With TM, we obtain for Cd1 In2 Zr1 (P4/mmm, #123) an energy of formation of -0.34 eV per atom. With DFT-r2SCAN, we obtain for K2 P1 Rb1 S4 (I-42m, #121) a density of 2.141 g/cm³, a mean distance to the nearest neighbour of 2.484 Å, a lattice constant a of 7.774 Å, a lattice constant c of 8.286 Å and a mean distance from the K site to its 4 nearest neighbours of 3.082 Å. With HSE06+D3(BJ), we obtain for Se1 Te2 (R3m, #160) (external pressure of 1 GPa) a volume of 27.6 Å³ per atom. Calculations on TiVMoTe6 (Cm) with r2SCAN+SOC (remark: doubtful: it includes the strain energy of another functional's geometry) yield an energy of formation of -0.44 eV per atom. Calculations on Cr1 Ir3 (Pm-3m, #221) with DFT-r2SCAN yield a lattice constant a of 3.806 Å, a density of 18.94 g/cm³ and a mean distance to the nearest neighbour of 2.691 Å. When it is measured, a = 3.801 Å (α', ordered Cu3Au type). With PET-OMAD-S (machine-learned potential), we obtain for Si6 Ta1 W2 (Fmmm, #69) a lowest optical phonon at the zone centre (negative if imaginary) of 134.4 cm⁻¹. Calculations on ε-Au3In with MACE-MPA-0 (machine-learned potential) (remark: without LO-TO splitting) yield a top optical phonon of 125 cm⁻¹. With r2SCAN+D3(BJ), we obtain for 3R-niobium diselenide (uniaxial [11-20] strain of -0.5%) (remark: without LO-TO splitting) a top optical phonon of 285 cm⁻¹. With DFT-r2SCAN, we obtain for Al2 In1 N3 (I-4m2, #119) ((001) biaxial strain, ε = +0.5%) a volume of 12.0 Å³ per atom. With DFT-HSE06, we obtain for Bi2 Ca1 O6 (P-31m, #162) (lattice parameters set to SrBi2O6 values) a theoretical band gap of 2.48 eV. Calculations on MgCdZn2O4 (R3m) with DFT-r2SCAN (remark: without LO-TO splitting) yield a top optical phonon of 606 cm⁻¹. Calculations on AlB2N2P (I-4m2) with vdW-DF2 yield a mean electron mass of 0.46 electron masses. With SevenNet-l3i5 (machine-learned potential), we obtain for Au1 Bi2 O6 Ru1 (R3, #146) a volume of 15.1 Å³ per atom. With PET-OMat-S (machine-learned potential), we obtain for Ni1 V5 (P2/m, #10) a lowest optical phonon at the zone centre (negative if imaginary) of 143.9 cm⁻¹. Calculations on Ag1 Cl1 Se1 Sr1 (P4/nmm, #129) (lattice parameters set to SrAgTeCl values) with DFT-r2SCAN (remark: without LO-TO splitting) yield a top optical phonon of 229 cm⁻¹. Calculations on Ba1 Pt1 Zn2 (R-3m, #166) with DFT-r2SCAN yield a density of 8.072 g/cm³, a mean distance to the nearest neighbour of 2.758 Å, a lattice constant a of 4.402 Å, a lattice constant c of 17.04 Å and a mean distance from the Pt site to its 6 nearest neighbours of 2.581 Å. With DFT-HSE06, we obtain for Ge1 Pd5 (C2/m, #12) a density of states within about 0.2 eV of the Fermi level of 0.369 states/eV per atom. With vdW-DF-C09, we obtain for ordered Mg0.4Zn0.6Se0.8Te0.2 (Imm2, #44) an energy of formation of -0.78 eV per atom. Calculations on Ba2 O7 Ta2 (Imma, #74) with DFT-PBEsol (remark: without LO-TO splitting) yield a top optical phonon of 839 cm⁻¹. With DFT-r2SCAN, we obtain for ordered Si0.5Ge0.5 (Fmmm, #69) a volume of 22.6 Å³ per atom. Calculations on RbK2TaSe4 (I-42m) with DFT-PBEsol yield a hole mass (harmonic mean over directions) of 1.247 m_e and a highest zone-centre vibration of the computed cell of 271.9 cm⁻¹. With PET-MAD-S 1.6+D3(BJ) (machine-learned potential), we obtain for thortveitite-type scandium disilicate (external pressure of 3 GPa) a volume of 11.2 Å³ per atom. In experiments on Sc2Si2O7 (C2/m) at ambient pressure, the volume is 11.47 Å³/atom (diffraction). With DFT-PBEsol, we obtain for Ga2AlP2Sb (P3m1) (at 3 GPa) a volume of 22.0 Å³ per atom. Calculations on Cr1 Nb3 V2 (Cmmm, #65) (+3.6% biaxial strain in (001), no Poisson relaxation) with DFT-PBEsol yield a density of states within about 0.2 eV of the Fermi level of 1.583 states/eV per atom, an energy relative to the unstrained cell of 47.90 meV/atom and a mean in-plane stress, positive in tension of 12.96 GPa.